Calculated properties

* disilver selenide (Ag2Se) (Cmcm): MS-PBEl mean atomic volume 24.1 Å3/atom [experiment: Ag2Se (P212121): volume 19.80 Å³/atom (diffraction)]
* SnTi2BaO6 (P4/mmm): r2SCAN meta-GGA enthalpy of formation -2.92 eV/atom
* FeSi4O4 (Cmmm): rev-vdW-DF2 D(E) averaged from about 0.4 eV below to about 0.4 eV above E_F 0.281 states/eV per atom, spin polarisation near the Fermi level -34.31 %, highest spin moment of any atom 1.806 Bohr magnetons
* WMnSr2O6 (P21/c), under biaxial strain of +2.4% in the (100) plane: TASK (remark: not the ground state) magnetic moment 0.50 μ_B/atom
* RhCoCl6 (R-3), at 6 GPa: GGA-PBEsol highest spin moment of any atom 0.000 Bohr magnetons
* Tl4C2Te5Se (C2): r²SCANh theoretical lowest direct bandgap 1.413 eV
* gadolinium orthovanadate (GdVO4) (I41/amd): MVS highest spin moment of any atom 6.744 Bohr magnetons
* C6H8N8O8 (C2/m), at 1.5 GPa: rVV10 electron effective mass m* 1.37 m₀
* AlNi2V (P4/mmm), biaxially strained by +2% in the (001) plane, cell otherwise fixed: MS-PBEl D(E) averaged from about 0.2 eV below to about 0.2 eV above E_F 0.958 states/eV per atom, mean Fermi velocity ⟨v_F⟩ 3.119 10⁵ m/s, E(ε) − E(0) 11.45 meV per atom, mean in-plane stress σ_∥ (positive = tensile) 7.015 GPa
* cubic double perovskite strontium aluminum niobate, under biaxial strain of +2.25% in the (111) plane: HSE06 hybrid DFT theoretical bandgap energy 4.40 eV
* molybdenum iron boride (Mo2FeB2) (P4/mbm): WC D(E) averaged from about 0.2 eV below to about 0.2 eV above E_F 0.525 states/eV per atom, spin polarisation near the Fermi level -33.33 %, highest spin moment of any atom 1.681 Bohr magnetons
* LiAgBa2Te2F2 (P-4m2): r2SCAN meta-GGA electron effective mass m* 0.33 m₀
* NiCoMn5 (R3m), biaxially strained by +2% in the (0001) plane, cell otherwise fixed: r2SCAN meta-GGA D(E) averaged from about 0.2 eV below to about 0.2 eV above E_F 1.409 states/eV per atom, E(ε) − E(0) 17.66 meV per atom, mean in-plane stress σ_∥ (positive = tensile) 12.85 GPa
* TcCsF6 (R-3m): MACE-MPA-0 (machine-learned potential) (remark: without LO-TO splitting) highest optical phonon frequency at Γ 616 cm^-1
* Sc2Pr2CaO7 (I4/mmm): r2SCAN meta-GGA (remark: doubtful: it includes the strain energy of another functional's geometry) enthalpy of formation -3.60 eV/atom
* BaAlCuS3 (Cmcm): MACE-MPA-0 (machine-learned potential) (remark: without LO-TO splitting) highest optical phonon frequency at Γ 301 cm^-1